Computed values

Q: What does r2SCAN+U give for norbergite-type BFe3O6?
A: The V/N is 9.6 Å³/atom.
In the lab, it shows a volume of 9.57 Å³/atom (diffraction).

Task: estimate the PBE result for As2Be2Ca in No. 164.
Answer: calculated band-gap energy 0.67 eV

Q: What does HSE06 give for BrFHg in No. 129?
A: The calculated min. direct gap is 2.00 eV.

Task: estimate the r2SCAN+U result for CrO6Pt2 in No. 12.
Answer: mass density 9.17 g/cm3, signed distance to the hull of all other phases (positive above) 44 meV per atom and N(EF) 0.44 per eV per atom